DFT results

Rh₆CrY (space group P4/mmm) / r²SCAN / volume 14.7 Å³/atom
Zn₂MgBa (space group R3m) / PET-MAD-S 1.6 (machine-learned potential) / volume 27.5 Å³/atom
Ir₂MnHf (space group Fm3̄m) / CHGNet 0.3.0 (machine-learned potential) / volume 15.8 Å³/atom
Hf2Zr2RuRh3 (space group Pm), Amm2 order with 20% unlike pairs / MACE-MPA-0 (machine-learned potential) / volume 18.0 Å³/atom
SnSeTe (space group P2₁/m) / rev-vdW-DF2 / volume 30.2 Å³/atom
GaNi₂Mn (space group P4/mmm) / GGA-PBEsol (remark: not the ground state) / volume 11.7 Å³/atom
ZnHg₄SeTe₄ (space group R3m) / r²SCAN / volume 32.9 Å³/atom
AlGa₂ScN₄ (space group Pm), pressurized to 2 GPa / GGA-PBEsol / volume 11.7 Å³/atom
GdCaPTe (space group R3m) / AM05+U / volume 27.0 Å³/atom
zinc blende manganese mononitride / GGA-PBEsol / volume 9.3 Å³/atom
Zn₃CoTi₄ (space group P4/mmm) / HSE / volume 14.6 Å³/atom
GaZnTiZr (space group I4̄m2), biaxial ε_∥ = -1.2%, (001) plane / LDA / volume 15.8 Å³/atom
Cr₂La₃N₆ (space group I4/mmm), FM spin arrangement / r²SCAN / volume 13.5 Å³/atom
PbMoTiC (space group P6₃mc) / HSE / volume 15.3 Å³/atom
Ti4N5 (space group C2/m) / MACE-MPA-0 (machine-learned potential) / volume 10.5 Å³/atom
silver(II) fluoride (space group Cmce), biaxial ε_∥ = +1.5%, (010) plane / LDA / volume 13.1 Å³/atom [experiment: unstrained AgF2 (Pbca): volume 13.59 Å³/atom (diffraction)]
Fe2CrCSn (space group P4/mmm), +2% biaxial strain in the (001) plane / r²SCAN (remark: doubtful) / volume 12.8 Å³/atom
Mo₃CrV₈ (space group C2/m), biaxial ε_∥ = +0.5%, (100) plane / r²SCAN / volume 13.7 Å³/atom
Cs₃Cl₂Br (space group P6̄m2), uniaxially strained by +0.8% along [0001] / PET-OMat-S (machine-learned potential) / volume 46.3 Å³/atom
Ta₂Nb₂SSe₇ (space group P3m1) / r2SCAN+D3(BJ) / volume 21.6 Å³/atom
Ag (space group I4/mmm) / EAM (force field) / volume 17.6 Å³/atom [experiment: Ag (Fm-3m): volume 17.05 Å³/atom (293 K, diffraction)]
TiCu₂BaS₄ (space group I222), pressurized to 3 GPa / GGA-PBEsol / volume 20.3 Å³/atom
RuAgCo2Al4 (space group I4/mmm) / BLYP / volume 13.9 Å³/atom
TiCdN₂ (space group I4̄2d) / GGA-PBEsol / volume 13.7 Å³/atom